Calculated properties

compound, symmetry, system, method, remark, result, measured
Ti4Co2Au2Zn, I4/mmm, -, r²SCAN, -, V/N 15.1 Å³ per atom, -
InSb2Se3S3, P-31m, -, r2SCAN+rVV10, -, V/N 24.7 Å³ per atom, -
V3Mn4Al, Im-3m, -, r²SCAN, -, ΔE_f -0.30 eV/atom, -
In15GeTe8S16, Cm, -, HSEsol, -, calculated bandgap 1.69 eV, -
Cr3Au2Si6 (001), Immm, "alternative slab cut, spin polarization off", r²SCAN, -, work function φ 4.94 eV, -
In4ZrS8, R3m, interstitial Cu, r2SCAN+rVV10, may include the filling of a band, E_b of one added Cu atom -0.02 eV, -
La2NiBi (001), Pnma, NSP calculation, PBEsol, -, work function φ 2.89 eV, -
La6Nd4Ir23, R-3m, -, r²SCAN, -, ΔE_f -0.65 eV/atom, -
nickel(II) chromite, P43212, -, r2SCAN+U, -, V/N 10.3 Å³ per atom, NiCr2O4 (I41/amd): volume = 10.07 Å³/atom (diffraction)
VSbO5, P212121, -, r2SCAN+rVV10, -, net magnetization 0.00 Bohr magnetons per atom, -
SrCuMgGaSe4, I-4, As on Se's site, "r2SCAN, against HSE06's band edges", -, E_A − E_V 0.80 eV; energy separation between the deepest defect level and the nearest band edge 0.80 eV; E_peak of the acceptor emission 0.74 eV; classical barrier for nonradiative carrier capture 0.41 eV, -
chalcopyrite cadmium tin diarsenide, -, -, r2SCAN+rVV10, -, V/N 28.0 Å³ per atom, -
Al4Mo2O9, P-3c1, -, r2SCAN+U, -, rigidity modulus 127 GPa; E 324 GPa, -
NaLiNb2Te4, C2/m, -, r2SCAN+rVV10, -, calculated density 6.20 g/cc; energy above the convex hull of competing phases 39 meV atom⁻¹; cohesive energy of the solid 4.01 eV/atom; N(E_F) 0.27 per eV per atom, -
BaTi15C12S6, P-31m, -, r²SCAN, -, V/N 13.4 Å³ per atom, -
SrGdSiN3, Cmce, -, r²SCAN, -, net magnetization 0.00 Bohr magnetons per atom, -